DFT results

At the BLYP level, η-AuSn4 (space group Ccce) shows a volume of 28.9 Å³ per atom. As measured, AuSn4 (Aea2) has a volume of 24.84 Å³/atom (diffraction).